DFT results

## Ba2FeScO5 in P21/m
HSE06 hybrid DFT results
electronic permittivity: 4.01
refractive index: 2.00
birefringence: 0.021
reflectance below the gap: 0.112
electronic polarisability: 16.7 Å³ per formula unit

## manganese tungstate (MnWO₄) in P2/c, #13
HSE06 hybrid DFT results
electronic permittivity: 4.71
refractive index: 2.17
birefringence: 0.144
reflectance below the gap: 0.136
electronic polarisability: 9.19 Å³ per formula unit
observed: electronic permittivity 5.59 (monoclinic wolframite-type, single crystal, along a, 10 K, polarized infrared reflectivity), refractive index 2.22 (huebnerite, at 589 nm), size of the birefringence 0.13 (hübnerite, single crystal, at 589 nm)

## Na1 Se2 Y1 in R-3m, #166
r2SCAN and r2SCAN+rVV10 results
electronic permittivity: 5.42
ionic permittivity: 7.03
refractive index: 2.33
birefringence: 0.284
reflectance below the gap: 0.159
electronic polarisability: 14.3 Å³ per formula unit

## Ca1 Ge1 Hf1 O5 in C2/c, #15
HSE06 hybrid DFT results
electronic permittivity: 3.35
refractive index: 1.83
birefringence: 0.051
reflectance below the gap: 0.086
electronic polarisability: 11.1 Å³ per formula unit

## K2NaCrF6 in Fm-3m
HSE06 hybrid DFT results
electronic permittivity: 2.05
refractive index: 1.43
birefringence: 0.000
reflectance below the gap: 0.032
electronic polarisability: 8.66 Å³ per formula unit

## Ca2 Se4 Zr1 in Pbam, #55
r2SCAN and r2SCAN+rVV10 results
electronic permittivity: 7.14
ionic permittivity: 47.9
refractive index: 2.67
birefringence: 0.284
reflectance below the gap: 0.207
electronic polarisability: 28.9 Å³ per formula unit

## Mg1 S4 Y2 in Cmc2₁, #36
r2SCAN meta-GGA results
electronic permittivity: 5.94
ionic permittivity: 10.7
refractive index: 2.44
birefringence: 0.076
reflectance below the gap: 0.175
electronic polarisability: 22.5 Å³ per formula unit

## TeSe2 in P21
HSE06 hybrid DFT results
electronic permittivity: 10.1
refractive index: 3.17
birefringence: 0.965
reflectance below the gap: 0.271
electronic polarisability: 16.8 Å³ per formula unit

## Al3 Ga1 Sb4 in P-43m, #215
HSE06 hybrid DFT results
electronic permittivity: 10.8
refractive index: 3.28
birefringence: 0.000
reflectance below the gap: 0.284
electronic polarisability: 42.4 Å³ per formula unit

## Bi4SeS5 in C2/m
r2SCAN and r2SCAN+rVV10 results
electronic permittivity: 15.3
refractive index: 3.91
birefringence: 0.799
reflectance below the gap: 0.351
electronic polarisability: 55.4 Å³ per formula unit
highest polar longitudinal frequency: 287 cm-1

## Co1 Mn2 O6 in C2/m, #12
r2SCAN+U+rVV10 and HSE06 results
electronic permittivity: 7.01
ionic permittivity: 6.28
refractive index: 2.65
birefringence: 1.253
reflectance below the gap: 0.204
electronic polarisability: 14.7 Å³ per formula unit

## Ni(BrO4)2·6H2O in P-3
HSE06 hybrid DFT results
electronic permittivity: 2.54
refractive index: 1.59
birefringence: 0.002
reflectance below the gap: 0.053
electronic polarisability: 21.1 Å³ per formula unit

## Fe1 Ga1 O5 Sr2 in Cmc2₁, #36
r2SCAN+U and HSE06 results
electronic permittivity: 3.85
ionic permittivity: 13.5
refractive index: 1.96
birefringence: 0.163
reflectance below the gap: 0.105
electronic polarisability: 13.8 Å³ per formula unit

## K1 Nb1 S2 in P6₃/mmc, #194
HSE06 hybrid DFT results
electronic permittivity: 10.0
refractive index: 3.17
birefringence: 1.297
reflectance below the gap: 0.271
electronic polarisability: 14.5 Å³ per formula unit

## olivine LiMgAsO₄
HSE06 hybrid DFT results
electronic permittivity: 2.79
refractive index: 1.67
birefringence: 0.045
reflectance below the gap: 0.063
electronic polarisability: 6.73 Å³ per formula unit

## sodium zinc orthosilicate (Na₂ZnSiO₄) in Pc, #7
HSE06 hybrid DFT results
electronic permittivity: 2.54
refractive index: 1.59
birefringence: 0.016
reflectance below the gap: 0.052
electronic polarisability: 8.06 Å³ per formula unit

## K3AuSn4 in Pmmn
r2SCAN meta-GGA results
electronic permittivity: 11.9
ionic permittivity: 4.10
refractive index: 3.45
birefringence: 1.578
reflectance below the gap: 0.303
electronic polarisability: 54.4 Å³ per formula unit

## AgC₃N₂H₆S in P-1, #2
r2SCAN and r2SCAN+rVV10 results
electronic permittivity: 3.22
ionic permittivity: 1.40
refractive index: 1.79
birefringence: 0.294
reflectance below the gap: 0.081
electronic polarisability: 14.0 Å³ per formula unit

## aluminum chloride (AlCl₃) in C2/m, #12
HSE06 hybrid DFT results
electronic permittivity: 2.97
refractive index: 1.72
birefringence: 0.099
reflectance below the gap: 0.071
electronic polarisability: 8.35 Å³ per formula unit
observed: refractive index 1.56 (at 589 nm)

## double perovskite Ca₂AlTaO₆
r2SCAN meta-GGA results
electronic permittivity: 4.00
ionic permittivity: 17.3
refractive index: 2.00
birefringence: 0.014
reflectance below the gap: 0.111
electronic polarisability: 13.2 Å³ per formula unit

## strontium orthogermanate (Sr₂GeO₄) in Pna2₁, #33
HSE06 hybrid DFT results
electronic permittivity: 3.11
refractive index: 1.76
birefringence: 0.017
reflectance below the gap: 0.077
electronic polarisability: 10.3 Å³ per formula unit

## Ca1 Mg6 O8 V1 in P4/mmm, #123
r2SCAN+U and HSE06 results
electronic permittivity: 3.35
ionic permittivity: 8.72
refractive index: 1.83
birefringence: 0.049
reflectance below the gap: 0.086
electronic polarisability: 16.9 Å³ per formula unit

## Bi3 O7 Ta1 in P-1, #2
HSE06 hybrid DFT results
electronic permittivity: 5.39
refractive index: 2.32
birefringence: 0.049
reflectance below the gap: 0.158
electronic polarisability: 23.3 Å³ per formula unit

## SrZrGeO5 in C2/c
HSE06 hybrid DFT results
electronic permittivity: 3.42
refractive index: 1.85
birefringence: 0.074
reflectance below the gap: 0.089
electronic polarisability: 12.1 Å³ per formula unit

## 2H-WS2 in P63/mmc
r2SCAN and r2SCAN+rVV10 results
electronic permittivity: 10.7
ionic permittivity: 0.02
refractive index: 3.26
birefringence: 1.311
reflectance below the gap: 0.282
electronic polarisability: 9.90 Å³ per formula unit
observed: refractive index 3.75 (at 1550 nm, in the basal plane, spectroscopic ellipsometry), size of the birefringence 1.31 (roughly, optically negative, for light of 1,550 nm, by spectroscopic ellipsometry, on exfoliated multilayer flakes); WS2 (3R, R3m): electronic permittivity 19 (in the basal plane, 298 K, derived from reflectance at 0.83 um)

## picromerite (K₂Mg(SO₄)₂·6H₂O)
r2SCAN meta-GGA results
electronic permittivity: 2.18
ionic permittivity: 3.06
refractive index: 1.48
birefringence: 0.016
reflectance below the gap: 0.037
electronic polarisability: 21.8 Å³ per formula unit
observed: refractive index 1.4629 (picromerite, at 589 nm), size of the birefringence 0.015 (picromerite)

## AgCrHfS4 in Cm
r2SCAN and PBEsol+U results
electronic permittivity: 10.7
ionic permittivity: 13.2
refractive index: 3.28
birefringence: 0.513
reflectance below the gap: 0.283
electronic polarisability: 25.9 Å³ per formula unit

## Cu2 S5 Sr2 Zr1 in C2/m, #12
HSE06 hybrid DFT results
electronic permittivity: 6.65
refractive index: 2.58
birefringence: 0.285
reflectance below the gap: 0.195
electronic polarisability: 32.3 Å³ per formula unit

## B2 Mn1 O16 S4 in P2₁/c, #14
r2SCAN+U and HSE06 results
electronic permittivity: 2.40
ionic permittivity: 2.76
refractive index: 1.55
birefringence: 0.024
reflectance below the gap: 0.046
electronic polarisability: 21.4 Å³ per formula unit

## H1 K2 S4 Sb1 Zn1 in P-1, #2
r2SCAN meta-GGA results
electronic permittivity: 4.14
ionic permittivity: 4.04
refractive index: 2.03
birefringence: 0.244
reflectance below the gap: 0.116
electronic polarisability: 27.2 Å³ per formula unit

## LuBi2O4Br in P4/mmm
HSE06 hybrid DFT results
electronic permittivity: 5.14
refractive index: 2.27
birefringence: 0.142
reflectance below the gap: 0.150
electronic polarisability: 18.9 Å³ per formula unit

## vanadium antimonate (VSbO₄) in Pnna, #52
HSE06 hybrid DFT results
electronic permittivity: 5.77
refractive index: 2.40
birefringence: 0.165
reflectance below the gap: 0.170
electronic polarisability: 11.0 Å³ per formula unit